Simulation summary

compound	symmetry	case	method	remark	result	measured
HfTa2Co2CuInSnGe	P3m1	(11-21) surface, no spin	r²SCAN	may be polar	specific surface energy 2.19 J/m^2	-
PbPd5RhMg5	P4/mmm	-	r²SCAN	-	elastic shear modulus 31 GPa; Young's modulus E 86 GPa	-
low-temperature GeS2	Fdd2	-	r2SCAN+rVV10	-	formation energy per atom -0.39 eV/atom	GeS2 (P21/c): formation enthalpy -125 kJ/mol (at 298 K, by fluorine bomb calorimetry)
In2Cu2SiS6	Cc	-	HSE	-	V/N 21.2 A^3/atom	-
Al2ZnAs2Te	Cmc2_1	-	r²SCAN	-	electron effective mass in the lightest direction 0.17 mₑ; effective electron mass mn* in the direction of largest mass 0.53 mₑ; energy of the next band above the CBM at the same k-point, relative to the CBM 0.23 eV; minimum energy separation to the next conduction band for states near the CBM 0.22 eV; absolute CBM offset between spin channels 0.00 eV; smallest principal effective mass of holes 0.38 mₑ	-
AlGaNa2O4	I-4	-	r²SCAN	-	V/N 12.5 A^3/atom	-
NiB	Pnma	-	r²SCAN	-	incompressibility 275 GPa	-
Cu2Ge3Te2I4	P-3m1	-	HSE06 with spin-orbit coupling	-	calculated band gap Eg 0.99 eV	-
Hf6ScLu7N14	R-3	neutral N vacancy (V_N), N-rich growth conditions	r²SCAN	-	formation energy 4.52 eV	-
Ca2Zr3O8	P-1	(10-2) surface	r²SCAN	-	specific surface energy 1.13 J/m^2	-
Sc4LaO6	Cmcm	-	r²SCAN	-	formation energy per atom -3.41 eV/atom	-
ScV7O19	R-3	-	r²SCAN	-	formation energy per atom -2.57 eV/atom	-
Sn2Al3LaSr2O12	I4_1/acd	-	r2SCAN+rVV10	-	incompressibility 151 GPa	-
Tl2TiO5	Pnma	-	r2SCAN+rVV10	no self-trapped carrier was found	stabilization energy due to electron self-trapping 0.00 eV	-
Hg2InBi5	Cm	-	r2SCAN+rVV10	-	elastic shear modulus 8 GPa; Young's modulus E 21 GPa	-
BeZn3Te4	P6_3mc	-	DD-r2SCANH with spin-orbit coupling	-	calculated band gap Eg 2.59 eV	-